Calculated properties

Q: What does HSE06 hybrid DFT give for matlockite (PbClF) (space group P4/nmm, no. 129)?
A: The theoretical minimum direct band gap is 4.63 eV.
Experimentally, PbClF (P4/nmm) has a band gap of 5.2 eV (single crystal, reflection spectroscopy).

Task: estimate the r2SCAN meta-GGA result for monoclinic SrVO₂(PO₄) (space group P2₁/c, no. 14).
Answer: volume per atom 13 Å³/atom
As measured, it has a volume of 12.65 Å³/atom (diffraction).

Task: estimate the r2SCAN meta-GGA result for tetragonal SrPd₂In₂ (space group I4/mmm, no. 139).
Answer: net magnetic moment μ 0.0 μB/atom

Task: estimate the DFT (PBEsol) result for CaAcN3 (space group Cm).
Answer: volume per atom 16 Å³/atom

Task: estimate the DFT (PBE) result for tetragonal Th₂AsN₂ (space group I4/mmm, no. 139).
Answer: volume per atom 21 Å³/atom

Task: estimate the r2SCAN, for the best-conducting or the mean polarisation result for HfP (space group P63/mmc) (wavelength: 633, thickness: 10) (remark: above a zero of ε1 at 1.01 eV that is too damped to count).
Answer: lowest plasmon energy ħω_p (highest-conductivity or averaged polarization) 20.04 eV

Task: estimate the HSE06+D3 result for monoclinic SbAsO₃ (space group Pc, no. 7).
Answer: optical dielectric constant 4.10, lowest zone-center optical phonon frequency 30 cm⁻¹, highest Γ-point phonon frequency including LO–TO splitting 854 cm⁻¹ and birefringence in the layer plane 0.196

Task: estimate the r2SCAN meta-GGA result for trigonal SrCd₂Sb₂ (space group P3̄m1, no. 164).
Answer: formation energy per atom -0.7 eV/atom

Task: estimate the r2SCAN meta-GGA result for gamma′-V₂O₅ (no spin).
Answer: density ρ 3.13 g cm⁻³ and cohesive energy (E_coh) 5.82 eV/atom
In experiments on V2O5 (orthorhombic, Pmmn), the cohesive energy is 3802 kJ/mol (atomization energy at 0 K). In experiments on V2O5 (rhombic, Pmmn), the density is 3.357 g/cm³ (291 K).

Task: estimate the HSE06 hybrid DFT result for BiRhTe (space group P213).
Answer: theoretical minimum direct band gap 0.63 eV

Q: What does linear response in PBEsol give for orthorhombic Nb₅W (space group Cmmm, no. 65)?
A: The electron-phonon coupling constant λ is 0.90.

Q: What does HSE06 hybrid DFT give for orthorhombic Ba₂Ag₂O (space group Ibam, no. 72)?
A: The volume per atom is 32 Å³/atom.

Q: What does DFT (PBEsol) give for tetragonal Li₃PdH₃ (space group P4/mmm, no. 123)?
A: The ρph(300 K) along the most conductive axis is 11.83 μΩ·cm, the resistivity anisotropy ρ_max/ρ_min is 36.83, the phonon contribution to the electrical resistivity at 77 K (Ziman formula) is 1.32 μΩ·cm, the phonon-limited (1/ρ)(dρ/dT) at T = 300 K is 0.558 % per K, the electron mean free time in the Drude model at 300 K is 43.7 fs and the Drude plasma frequency ωp from PBEsol is 2.53 eV.

Q: What does r2SCAN+rVV10 give for rock salt YSb (space group Fm3̄m, no. 225)?
A: The density ρ is 5.92 g cm⁻³, the ΔE vs. competing phases is -293 meV atom⁻¹, the cohesive energy (E_coh) is 4.97 eV/atom and the density of states at the Fermi energy is 0.11 per eV per atom.
Experiment gives it a density of 5.97 g/cm³ (298 K) and a cohesive energy of 911 kJ/mol (heats of formation).

Task: estimate the r2SCAN meta-GGA result for chalcopyrite CuGaS₂.
Answer: optical dielectric constant 7.43, lowest zone-center optical phonon frequency 84 cm⁻¹ and highest Γ-point phonon frequency including LO–TO splitting 389 cm⁻¹
As measured, it has an electronic permittivity of 6.15 (chalcopyrite).

Task: estimate the r2SCAN meta-GGA result for tetragonal KTaF₆ (space group P4₂/mcm, no. 132).
Answer: optical dielectric constant 2.03

Q: What does r2SCAN+rVV10 give for tetragonal Na₂SrSbH (space group P4/mbm, no. 127)?
A: The mean effective mass m* of the heavier charge carrier is 0.43 m_e and the electron vs. hole anisotropy contrast is 10.0.

Q: What does r2SCAN+rVV10 give for cubic Sr(BF₄)₂ (space group Fm3̄m, no. 225)?
A: The volume per atom is 16 Å³/atom.
Experimentally, Sr(BF4)2 (Pbca) has a volume of 11.90 Å³/atom (200 K, diffraction).

Task: estimate the r2SCAN meta-GGA result for orthorhombic Li₂As (space group Pnma, no. 62).
Answer: density ρ 3.11 g cm⁻³, cohesive energy (E_coh) 2.67 eV/atom and density of states at the Fermi energy 0.098 per eV per atom

Q: What does r2SCAN meta-GGA give for rhombohedral Mg₂InSbO₆ (space group R3, no. 146)?
A: The net magnetic moment μ is 0.0 μB/atom.

Q: What does r2SCAN meta-GGA give for monoclinic NaNb₃O₈ (space group Cm, no. 8)?
A: The optical dielectric constant is 4.84, the lowest zone-center optical phonon frequency is 47 cm⁻¹, the highest Γ-point phonon frequency including LO–TO splitting is 982 cm⁻¹ and the mean infrared-active phonon frequency is 81 cm⁻¹.

Task: estimate the r2SCAN meta-GGA result for orthorhombic ZnSc₂Se₄ (space group Pnma, no. 62) (gap: G0W0, wavelength: 589, thickness: 500).
Answer: theoretical Kane energy EP of the lowest direct interband transition 0.05 eV

Task: estimate the r2SCAN, for the best-conducting or the mean polarisation result for cubic ScPt₂Al (space group Fm3̄m, no. 225) (remark: above a zero of ε1 at 2.52 eV that is too damped to count).
Answer: lowest plasmon energy ħω_p (highest-conductivity or averaged polarization) 14.71 eV

Task: estimate the r2SCAN meta-GGA result for Li3NHBr (space group R3m).
Answer: density ρ 2.62 g cm⁻³, ΔE vs. competing phases 31 meV atom⁻¹ and cohesive energy (E_coh) 3.14 eV/atom

Q: What does r2SCAN meta-GGA give for orthorhombic PaRhGa₂ (space group Cmcm, no. 63)?
A: The spin polarization of the current (negative for minority spin) is 0.0 %.

Task: estimate the r2SCAN+rVV10 result for hexagonal Ba₄(O₂)Br₆ (space group P6₃mc, no. 186).
Answer: volume per atom 31 Å³/atom

Task: estimate the r2SCAN, of the electrons alone, at long wavelengths result for CuCNO (space group Cmcm).
Answer: double refraction 0.846 and refractive index n 2.204

Q: What does r2SCAN meta-GGA give for monoclinic SnTa₂O₆ (space group C2/c, no. 15)?
A: The density ρ is 8.20 g cm⁻³, the ΔE vs. competing phases is -28 meV atom⁻¹ and the cohesive energy (E_coh) is 6.77 eV/atom.

Q: What does r2SCAN, of the electrons alone, at long wavelengths give for hexagonal KGe₃NbO₉ (space group P6̄c2, no. 188)?
A: The refractive index n is 1.769 and the double refraction is 0.113.

Task: estimate the r2SCAN meta-GGA result for ZrMoGe (space group P4/nmm).
Answer: theoretical electronic band gap 0.0 eV

Q: What does r2SCAN+rVV10 with independent particles and HSE06's gap, at 589 nm give for Au2BrCl (space group Pmma) (gap: HSE06, wavelength: 589, thickness: 500)?
A: The refractive index n at 589 nm (below the direct band gap) is 2.49 and the optical birefringence at λ = 589 nm (provided ħω is below the direct bandgap) is 0.233.

Q: What does r2SCAN meta-GGA give for hexagonal Rb₃Ta₃O₆(BO₃)₂ (space group P6̄2m, no. 189)?
A: The optical dielectric constant is 4.00, the lowest zone-center optical phonon frequency is 44 cm⁻¹, the highest Γ-point phonon frequency including LO–TO splitting is 1375 cm⁻¹ and the mean infrared-active phonon frequency is 82 cm⁻¹.